Calculations on hexagonal AlLuO₃ in No. 187 with DFT-PBEsol yield a ΔE_f of -2.95 eV/atom.
Calculations on monoclinic Sc₂AlGaN₄ in No. 12 (+1.2% biaxial strain in the (001) plane) with PET-OMAD-S (machine-learned potential) yield an elastic strain energy of 3.113 meV/atom and an avg. in-plane stress (+ = tension) of 4.103 GPa.
Calculations on tetragonal Hf₂ZrRh in No. 123 (-0.8% uniaxial strain along [110]) with PET-MAD-S 1.6 (machine-learned potential) yield a volume of 19.8 Å^3/atom.
Calculations on trigonal magnesium carbonate in No. 150 with PET-MAD-S 1.6 (machine-learned potential) yield a volume of 9.4 Å^3/atom. When MgCO3 (R-3c) is measured, the volume is 9.31 Å³/atom (diffraction).
Calculations on Hf2ZrMoN4 in Pmmm with r²SCAN+D3(BJ) yield a ΔE_f of -1.56 eV/atom.
With DFT (LDA), we obtain for tetragonal MgZn₄SSe₄ in No. 119 (+2% uniaxial strain along [001]) a volume of 22.4 Å^3/atom.
Calculations on monoclinic lanthanum yttrium oxide in No. 11 with r²SCAN+D3(BJ) yield a static dielectric constant ε_0 of 12.1. When LaYO3 (Pnma) is measured, the static permittivity is 29 (film, La2O3 and Y2O3 combined 1:1).
With N12, we obtain for rhombohedral RaB₂H₆ in No. 160 a mean clamped-ion dielectric constant of 3.095, a directionally averaged long-wavelength refractive index of 1.759 and a birefringence Δn (n_e − n_o) of -0.019.
Calculations on monoclinic In₂Ga₂Se₃Te in No. 8 with SCAN+rVV10 yield a ΔE_f of -0.52 eV/atom.
Calculations on CuGeP2 in I-42d with hybrid DFT (HSE06) yield a volume of 18.7 Å^3/atom.
With TM, we obtain for hexagonal MgZrAg in No. 194 a volume of 19.3 Å^3/atom.
With r²SCAN+rVV10, we obtain for orthorhombic Mn₃Sn₂Al in No. 65 (remark: not the ground state) a volume of 17.0 Å^3/atom.
With HSE06+D3(BJ), we obtain for rhombohedral LaH₂I in No. 166 a calculated VBM–CBM gap of 3.03 eV.
With evGW0@PBEsol, we obtain for cubic Cs₆OTe₂ in No. 225 a calculated smallest direct gap of 2.973 eV.
With DFT (r2SCAN), we obtain for Si7C in Amm2 (-2% biaxial strain in the (010) plane) a D(E) averaged from about 0.2 eV below to about 0.2 eV above E_F of 0.079 states/eV per atom, an elastic strain energy of 9.891 meV/atom and an avg. in-plane stress (+ = tension) of -4.450 GPa.
Calculations on tetragonal Cs₂MgI₂Cl₂ in No. 139 with hybrid DFT (HSE06) yield a volume of 38.0 Å^3/atom.
With DFT (r2SCAN), we obtain for Mg2CdZnSe4 in Amm2 an a-axis length of 4.186 Å, a cell parameter along the b axis of 8.405 Å, a unit-cell edge length c of 11.82 Å, a ρ of 4.330 g/cm^3 and a mean distance to the closest neighbouring atom of 2.524 Å.
With DFT-PBEsol, we obtain for CrRu2In in R-3m (remark: not the ground state) a ΔE_f of 0.19 eV/atom.
With optPBE-vdW, we obtain for trigonal RbKAu₂Se₂ in No. 164 a bulk modulus B_0 of 33 GPa.
With DFT-PBEsol, we obtain for trigonal AlB₂P₃ in No. 156 (at 2.5 GPa) a volume of 13.9 Å^3/atom.
Calculations on orthorhombic CrMo₂Ir₆Zn₃ in No. 65 with DFT-PBEsol yield a speed of sound (longitudinal, polycrystalline) of 5.274 km/s, an isotropic aggregate V_S of 2.889 km/s and a Debye temperature from elastic constants of 400.1 K.
Calculations on hexagonal diamond silicon (+1% uniaxial strain along [0001], other dimensions held) with DFT (LDA) yield a calculated smallest direct gap of 1.070 eV. When unstrained Si (phase not stated) is measured, the smallest direct gap is 3.4 eV (4 K).
With MS-B86bl, we obtain for tetragonal Sr₃Sc₂O₆ in No. 139 a m_e* of 1.32 m₀.
With SevenNet-0+D3(BJ) (machine-learned potential), we obtain for monoclinic La₂YCu₃O₆ in No. 12 an isotropic aggregate V_S of 2.039 km/s and a Debye temperature from elastic constants of 267.1 K.